{"compound": "tetragonal FeCuSb", "space_group": "P4/nmm, no. 129", "experimental value": "ordered moment 1.5 μB (for Fe, neutron powder diffraction), saturation moment per atom 0.5667 μB (polycrystal, 2 K, SQUID magnetometry)", "method": "GGA-PBE", "largest atomic moment [μB]": 2.43, "magnetisation [T]": 0.56, "size of the spin polarisation at Fermi level [%]": 8, "lead of parallel spins over the best other order [meV per magnetic atom]": 29}
{"compound": "tetragonal Sr2CrWO6", "space_group": "I4/m, no. 87", "method": "r²SCAN", "largest atomic moment [μB]": 2.15, "magnetisation [T]": 0.19, "size of the spin polarisation at Fermi level [%]": 100, "lead of parallel spins over the best other order [meV per magnetic atom]": 198}
{"compound": "monoclinic NiCoFeO4", "space_group": "Cm, no. 8", "method": "r2SCAN+U", "largest atomic moment [μB]": 3.94, "magnetisation [T]": 0.32, "lead of parallel spins over the best other order [meV per magnetic atom]": -92}
{"compound": "Tb4MnNi3Si4", "space_group": "Pm", "method": "r²SCAN", "remark": "4f moments left out", "largest atomic moment [μB]": 3.49, "magnetisation [T]": 0.00, "size of the spin polarisation at Fermi level [%]": 0.0, "lead of parallel spins over the best other order [meV per magnetic atom]": -40}